DFT results

Formula  Symmetry  System  Theory  Remark  Result  lab value
Mn3ZnC  Pm-3m, cubic  NM calculation  GGA-PBE  -  density of states N(E) averaged over approximately E_F ± 0.4 eV 1.515 states/eV per atom  -
C  Fd-3m  -3% biaxial strain in the (001) plane  MACE-MPA-0 (machine-learned potential)  -  strain energy E_s 29.18 meV per atom; average of the two in-plane principal stresses (tension taken as positive) -28.88 GPa  -
ordered TiSi0.625Ge0.375  Pm, monoclinic  uniaxial strain ε = +3% along [010]  MACE-MPA-0 (machine-learned potential)  -  strain energy E_s 4.695 meV per atom; applied uniaxial stress (σ > 0 for tension) 3.303 GPa  -
PbZrO3  Amm2, orthorhombic  under 1.5 GPa  HSE03  -  calculated electronic band gap 3.5 eV  -
LaSnPd2  P4/mmm, tetragonal  -  PET-MAD-S 1.6 (machine-learned potential)  without LO-TO splitting  maximum zone-center phonon frequency (no LO-TO splitting) 149 cm⁻¹  -
ScNbO4  I-4m2  -  r²SCAN  -  harmonic average of the effective mass of holes over crystal directions 2.445 m_0  -
LiIrAu  Imma, orthorhombic  under uniaxial strain of -3.6% in the [100] direction, other dimensions fixed  GGA-PBEsol  -  mean nearest-neighbour distance 2.619 Å; min. Ir–1NN distance 2.349 Å; longest Ir–neighbour distance in the first coordination sphere 2.648 Å  -
Sc2O3  R-3c, rhombohedral  -  GGA-PBEsol  -  cell volume per atom 12 Å³/atom  Sc2O3 (Ia-3): volume = 11.80 Å³/atom (diffraction)